First-principles data

formula; symmetry; observed; method; result
ordered Ge0.25Si0.75; P-4m2, no. 115; -; DFT (PBEsol); "density ρ 3.155 g/cm³; mean nearest-neighbour distance 2.368 Å; a-axis length 3.880 Å; c 5.484 Å; mean bond length between the Ge site and its 4 nearest neighbours 2.392 Å"
AlN2Ti; I-42d, no. 122; -; DFT (PBEsol); "density ρ 3.807 g/cm³; mean nearest-neighbour distance 1.921 Å; a-axis length 4.510 Å; c 8.824 Å; mean bond length between the Ti site and its 4 nearest neighbours 1.977 Å"
InGaO3; P63/mmc; a = 3.31, c = 12.039 Å (database record of J. Inorg. Nucl. Chem. 30); DFT (PBE); "density ρ 6.450 g/cm³; mean nearest-neighbour distance 2.015 Å; a-axis length 3.365 Å; c 12.21 Å; mean first-shell distance at the O site 2.100 Å"
B2 RuTa; Pm-3m, no. 221; "a = 3.187 Å (diffraction); RuTa (L1_0, P4/mmm): density 14.83 g/cm³"; DFT (PBE); "density ρ 14.66 g/cm³; mean nearest-neighbour distance 2.748 Å; a-axis length 3.173 Å; mean bond length between the Ta site and its 8 nearest neighbours 2.748 Å"
Zr3NbSe8; Pmm2; -; PBE+D3(BJ); "density ρ 5.664 g/cm³; mean nearest-neighbour distance 2.582 Å; a-axis length 3.650 Å; unit-cell edge length b 10.73 Å; c 7.473 Å; mean bond length between the Nb site and its 6 nearest neighbours 2.617 Å"
ordered CdS0.8Se0.2; Immm, no. 71; -; DFT (PBE); "density ρ 5.963 g/cm³; mean nearest-neighbour distance 2.743 Å; a-axis length 3.924 Å; unit-cell edge length b 5.559 Å; c 19.64 Å; mean bond length between the Cd site and its 6 nearest neighbours 2.778 Å"
InO3Sc; R3, no. 146; -; DFT (PBEsol); "density ρ 5.358 g/cm³; mean nearest-neighbour distance 2.085 Å; a-axis length 5.445 Å; c 15.05 Å; mean bond length between the Sc site and its 6 nearest neighbours 2.131 Å"
LaNbO6RbTi; F-43m, no. 216; -; DFT (PBEsol); "density ρ 6.143 g/cm³; mean nearest-neighbour distance 2.138 Å; a-axis length 7.930 Å; mean bond length between the Rb site and its 12 nearest neighbours 2.804 Å"